Cd2AsI [R3m] by B3LYP → calculated width of the largest electronic gap close to EF 0.988 eV, calculated energy gap between occupied and unoccupied states 0.988 eV
ordered Cs0.5Rb0.5 [P2_1/m] by GGA-PBE → electronic density of states near the Fermi level (within about 0.2 eV) 1.024 states/eV per atom, ⟨vF⟩ 4.664 10⁵ m/s
LaAlO3 [Imma], neutral missing oxygen atom (v_O) (site 2 of 2), 40-atom supercell, referenced to the pure elements by MACE-MPA-0 (machine-learned potential) → E_form 6.2 eV
LuNi2B2C [I4/mmm] by GGA-PBEsol → formation enthalpy -0.5 eV/atom
β-SnTe, (001) facet, 9.4 Å thick by HSE → calculated band gap 0.6 eV [observed: bulk SnTe (NaCl type, Fm-3m): band gap 0.3 eV]
AlCu [P2_1/m], (010) facet, 8.1 Å thick by GGA-PBEsol → mean nearest-neighbour distance 2.449 angstrom, slab thickness d between the centres of the outermost atoms 7.072 angstrom, minimum atomic pair distance r_min 2.356 angstrom
FeSeS [Pmn2_1], (100) facet, 3.5 Å thick by GGA-PBEsol (remark: doubtful) → vacuum work function 5.2 eV
cubic ReO3 [Pm-3m], substitutional nitrogen impurity at the oxygen site (N_O), substituted fraction x = 1/24 by SevenNet-0 (machine-learned potential) → ΔE_sub 3.2 eV
6H-SiC [P6_3mc], substitutional bismuth impurity at the silicon site (Bi_Si) (site 1 of 3), substituted fraction x = 1/24 by GGA-PBEsol (remark: doubtful) → ΔE_sub 6.1 eV
ordered PtSSe0.5Te0.5 [Cm], (010) facet, 3.8 Å thick by LDA → electron affinity 4.6 eV
beta-CuCl, (11-20) facet, 3.8 Å thick by GGA-PBE → ionisation energy 4.9 eV
LaIr3B2 [P6/mmm], substitutional barium impurity at the lanthanum site (Ba_La), doped with 16.7% barium by r²SCAN → a 5.693 angstrom, c-axis length 2.980 angstrom, ⟨dNN⟩ (dopant site, 20-fold coordination) 3.230 angstrom, volumetric strain based on volume per atom 0.049 %
wurtzite AlAs [P6_3mc], (10-10) facet, 10.4 Å thick by r²SCAN → ionisation energy 5.6 eV [observed: AlAs (F-43m): ionisation energy 6 eV]
CeTe [Fm-3m] by GGA-PBE → electronic density of states near the Fermi level (within about 0.2 eV) 3.665 states/eV per atom, ⟨vF⟩ 1.050 10⁵ m/s, degree of spin polarisation around EF 74.93 %, largest local magnetic moment (spin contribution) 0.807 μB [observed: ordered moment 0.3 μB (for Ce)]
ordered Al0.5Ga0.5As0.5Sb0.5 [Pm] by GGA-PBE → transverse acoustic velocity vT in polycrystalline form 2.648 km s⁻¹, Debye temperature (elastic) 292.2 K
SnPb3O4 [I4mm], 2D sheet, 1L nanosheet by LDA (remark: doubtful) → electron affinity 2.2 eV